At the HSE06@PBE level, ordered Ge$_{0.5}$Si$_{0.5}$O$_{2}$ (#65) (at 6 GPa) shows a calculated minimum direct energy gap of 5.486 eV.
According to r2SCAN+SOC, Sn5S2SeTe2 (I4mm) has a calculated minimum direct energy gap of 0.297 eV.
As measured, unstrained GaS (P63/mmc) has a smallest direct gap of 2.92 eV (modulated reflectance at room temperature). According to HSE06@PBE, GaS (#187) (on the lattice of GaSe) has a calculated minimum direct energy gap of 1.583 eV.
At the r2SCAN meta-GGA level, GeSc$_{2}$Se$_{2}$Te$_{2}$ (#119) (+1.5% biaxial strain in the (001) plane) shows a calculated minimum direct energy gap of 0.620 eV.
At the r2SCANh level, MgScS$_{2}$I (#119) (on the lattice of MgScSe2I) shows a calculated minimum direct energy gap of 3.108 eV.
According to HSE06 hybrid DFT, GeSi4C5 (R3m) has a calculated minimum direct energy gap of 4.263 eV.
At the PBE0@PBE level, a two-dimensional structure of ordered PbS$_{0.5}$Se$_{0.5}$ shows a calculated minimum direct energy gap of 2.315 eV.
According to DFT (PBE), RbSrClI$_{2}$ (#123) (at 4 GPa) has a calculated minimum direct energy gap of 3.986 eV.
According to AM05, Ba$_{2}$CaB$_{2}$O$_{6}$ (#12) (-1% biaxial strain in the (001) plane) has a calculated minimum direct energy gap of 4.167 eV.
According to PBE0, ordered Ge$_{0.125}$Si$_{0.875}$ (#215) has a calculated minimum direct energy gap of 1.653 eV.
At the DFT (PBEsol) level, NaZnAs (#129) (+0.75% biaxial strain in the (001) plane) shows a calculated minimum direct energy gap of 0.412 eV.
In experiments on MgSe (zinc blende, F-43m), the band gap is 4.05 eV (300 K). According to GW (G0W0@PBE), rocksalt MgSe has a calculated minimum direct energy gap of 3.693 eV.
According to PBE0, ordered YSc$_{0.5}$Al$_{0.5}$N$_{2}$ (#166) has a calculated minimum direct energy gap of 2.953 eV.
According to DFT (PBEsol), ScBN2 (P3m1) (on the lattice of AlBN2) has a calculated minimum direct energy gap of 1.621 eV.
When SrS (Fm-3m) is measured, the smallest direct gap is 4.83 eV (NaCl type, single crystal, 2 K, direct gap at X point). At the GW (G0W0@PBE) level, rock-salt SrS (Fm-3m) shows a calculated minimum direct energy gap of 4.516 eV.
At the GW (G0W0@PBE) level, LaYO$_{3}$ (#156) (+2.4% biaxial strain in the (0001) plane, other dimensions held) shows a calculated minimum direct energy gap of 6.113 eV.